First-principles data

Formula  Space group  System  Functional  Result  experiment
CdCl2  P-3m1, No. 164  -  HSE06@PBE  calculated band gap 4.8 eV  CdCl2 (R-3m): band gap = 6.4 eV (single crystal, near-normal-incidence reflectance)
CoNi3Si8  R-3m  +0.5% biaxial strain in the (0001) plane  GGA-PBE  lattice constant a 3.844 Å; lattice constant c 37.36 Å; density 4.790 g/cm³; mean distance to the nearest neighbour 2.325 Å; shortest distance from Si to its first shell of neighbours 2.285 Å; longest distance from Si to its first shell of neighbours 2.713 Å  -